Simulation summary

With r²SCAN+rVV10, we obtain for InAuNiSn (P3m1) an average volume per atom of 19.3 Å³/atom. Calculations on Mg2C (Fm-3m) with r²SCAN+D4 yield an average volume per atom of 13.2 Å³/atom. With PET-OMat-S (machine-learned potential), we obtain for Ti2HfGa5 (I4mm) an average volume per atom of 16.8 Å³/atom. Calculations on ScNiPdIn (F-43m) with MACE-MPA-0 (machine-learned potential) yield an average volume per atom of 16.8 Å³/atom. Calculations on Sc3RbCu2O6 (C2/m) with PBEsol (remark: doubtful: it relaxed to a cell whose proportions differ from the given one's by over 8%) yield an average volume per atom of 13.9 Å³/atom. When Sc2RuIn (P4/mmm) at ambient pressure is measured, the volume is 19.23 Å³/atom (293 K, diffraction). Calculations on Sc2RuIn (P4/mmm) (at 1 GPa) with LDA yield an average volume per atom of 18.0 Å³/atom. With PBEsol, we obtain for GaBNP (P3m1) (-4.5% biaxial strain in the (10-10) plane) an average volume per atom of 10.9 Å³/atom. With GFN1-xTB (tight binding), we obtain for CdGa2O4 (P-42m) (+2.4% biaxial strain in the (001) plane) an average volume per atom of 15.2 Å³/atom. Calculations on MgMo2O4 (Fd-3m) (at 3 GPa) with r2SCAN yield an average volume per atom of 10.9 Å³/atom. With PBEsol, we obtain for BaCu2GeS3Se (P1) an average volume per atom of 22.2 Å³/atom. Calculations on Ge2SiC (Pmm2) (+1.5% biaxial strain in the (001) plane) with PBEsol (remark: doubtful: the k-mesh, or the interpolation on it, may be too coarse) yield an average volume per atom of 16.1 Å³/atom. With PET-OMat-S+D3(BJ) (machine-learned potential), we obtain for Cd2ZnSe3 (Cc) an average volume per atom of 26.5 Å³/atom. Calculations on Ga2Te5 (I4/m) (+2.25% uniaxial strain along [100]) with r2SCAN yield an average volume per atom of 33.5 Å³/atom. With LDA, we obtain for TiSnS4 (I-4) an average volume per atom of 23.7 Å³/atom. With HSEsol, we obtain for Pt2CuGa (Fm-3m) an average volume per atom of 13.6 Å³/atom. Calculations on Sr4ZrPb3O12 (P-1) (+0.8% biaxial strain in the (010) plane) with PBEsol yield an average volume per atom of 14.5 Å³/atom.